First-principles data

DFT (r2SCAN) predicts that the (40-1) surface of Ga2Ti7O6 (C2/m) has a vacuum work function of 4.25 eV.

DFT (r2SCAN) gives a CaPd₃P₂(001) slab (C2/m) a vacuum work function of 2.69 eV.

DFT (r2SCAN) gives a chromium(III) selenide(112̄0) slab (P3̄1c) a vacuum work function of 5.60 eV.

DFT (PBEsol) gives a Ta₆AlSb(201) slab (Pm3̄) a vacuum work function of 4.28 eV.

In experiments on VO2 (P21/c), the work function is 4.81 eV. DFT (r2SCAN) gives a vanadium dioxide(001) slab (C2) a vacuum work function of 5.08 eV.

DFT (r2SCAN) gives a TiNiPt₆(201) slab (P4/mmm) a vacuum work function of 5.26 eV.

DFT (r2SCAN) gives a La₁₂Ni₆Pb(211) slab (Im3̄) (spin-unpolarized) a vacuum work function of 2.71 eV.

DFT (r2SCAN) gives a Mn5Si3-type pentaniobium trisilicide(101̄2) slab a vacuum work function of 4.26 eV.

DFT (r2SCAN) predicts that the (11-22) surface of Y2FeRh3 (P63/mmc) has a vacuum work function of 3.58 eV.

DFT (r2SCAN) gives the (100) surface of Ti5Sb (C2/m) a vacuum work function of 3.62 eV.

DFT (r2SCAN) gives a Ca₄Rh₇Bi₆(111) slab (Im3̄m) a vacuum work function of 3.87 eV.

DFT (r2SCAN) predicts that a Hf₃Co₄Ge₂Si₂(015) slab (Immm) has a vacuum work function of 4.18 eV.

DFT (r2SCAN) predicts that a Sc₂Ni₂Pb(010) slab (Cmmm) (spin-unpolarized) has a vacuum work function of 4.61 eV.

DFT (r2SCAN) gives the (101) face of omeiite (OsAs₂) a vacuum work function of 4.97 eV.

DFT (r2SCAN) gives the (201) surface of MgTi3N4 (Cmmm) a vacuum work function of 2.78 eV.

DFT (r2SCAN) predicts that a Ti₃V₂Si₃(101̄1) slab (P6₃/mcm) has a vacuum work function of 3.73 eV.

As measured, FeSn (hexagonal kagome (alternating Fe3Sn and Sn2 layers), P6/mmm) has a work function of 4.1 eV (film, (0001) face, secondary electron cut-off photoemission). DFT (r2SCAN) gives the (10-10) surface of kagome FeSn (P6/mmm) a vacuum work function of 4.32 eV.

DFT (r2SCAN) predicts that the (101) surface of MnFeGa (Pnma) has a vacuum work function of 4.23 eV.

DFT (r2SCAN) predicts that a Ni₃(O₂)₄(011̄2) slab (R3̄) has a vacuum work function of 6.22 eV.

DFT (r2SCAN) predicts that a Sc₂Au(102) slab (Pnma) has a vacuum work function of 2.97 eV.

DFT (r2SCAN) gives a SnV₂O₆(0001) slab (P3̄1m) a vacuum work function of 5.03 eV.

DFT (r2SCAN) gives a Mn₂Pd₃(111) slab (Cmmm) a vacuum work function of 4.28 eV.

DFT (r2SCAN) gives the (201) surface of CaPtGe (Pnma) a vacuum work function of 3.31 eV.

DFT (r2SCAN) predicts that a BaYTl₂(110) slab (P4/mmm) has a vacuum work function of 2.94 eV.